Simulation summary

crystal & symmetry & system & functional & volume [Å3/atom] & expt. \\
\hline
half-Heusler NiSiTi & - & - & PBEsol & 14 & NiSiTi (Pnma): volume = 13.19 Å³/atom (diffraction) \\
NiPt & R$\bar{3}$m, #166 & - & EAM (force field) & 13 & - \\
Li$_{2}$NbO$_{6}$Ta & C2, #5 & -2% uniaxial strain parallel to [010] & MACE-MPA-0+D3(BJ) (machine-learned potential) & 12 & - \\
AlGa$_{3}$N$_{2}$P$_{2}$ & P3m1, #156 & - & TPSS & 16 & - \\
GeP$_{2}$Te$_{4}$ & I$\bar{4}$m2, #119 & pressurized to 3 GPa & MACE-MPA-0 (machine-learned potential) & 25 & - \\
ClCuGaP & I2$_{1}$2$_{1}$2$_{1}$, #24 & - & PET-OMAD-S (machine-learned potential) & 20 & - \\
alpha-NaS & P$\bar{6}$2m, #189 & - & PBE+D3 & 22 & NaS (R-3m): volume = 26.23 Å³/atom (diffraction) \\
TiWN & P3m1 & +1.5% uniaxial strain along [0001] & PET-OMAD-S (machine-learned potential) & 12 & - \\
MnFe3Pd2Pt2 & P4mm & -3.6% uniaxial strain along [001] & PET-OMat-S (machine-learned potential) & 14 & - \\
Zr2InB & P63/mmc & - & r2SCAN & 20 & - \\
Al$_{5}$AsP$_{4}$ & I$\bar{4}$, #82 & - & GFN1-xTB (tight binding) & 21 & - \\
CuPd$_{2}$Sn & P$\bar{6}$m2, #187 & - & PET-OMat-S (machine-learned potential) & 18 & - \\
F$_{8}$LaLiNi$_{2}$ & I422, #97 & - & PBE+U & 13 & - \\
Bi$_{4}$BrNO$_{4}$ & C2/m, #12 & - & SevenNet-0 (machine-learned potential) & 19 & - \\
Ti4WC5 & R-3m & - & MACE-MPA-0 (machine-learned potential) & 10 & - \\
Be$_{3}$O$_{3}$TeZn & Pm, #6 & - & PBEsol & 14 & - \\
Al$_{2}$BInSb$_{4}$ & P3m1, #156 & - & r2SCAN & 28 & - \\
Ta2NbC3 & Ima2 & - & LDA & 12 & - \\
CSi2 & P-3m1 & +0.75% uniaxial strain along [11-20] & MACE-MPA-0 (machine-learned potential) & 13 & - \\
PbSnSTe & R3m & -1% biaxial strain in the (0001) plane & PBEsol & 28 & - \\
SSeSn$_{2}$ & Pmn2$_{1}$, #31 & - & vdW-DF & 30 & - \\
Hf2SnSiO8 & I-4m2 & - & PET-OMat-S (machine-learned potential) & 12 & - \\
LaLu$_{2}$O$_{6}$Y & R32, #155 & - & SevenNet-0 (machine-learned potential) & 14 & - \\
Cu$_{2}$MgO$_{3}$ & P4mm, #99 & - & rev-vdW-DF2 & 12 & Cu2MgO3 (Pmmn): volume = 9.94 Å³/atom (diffraction) \\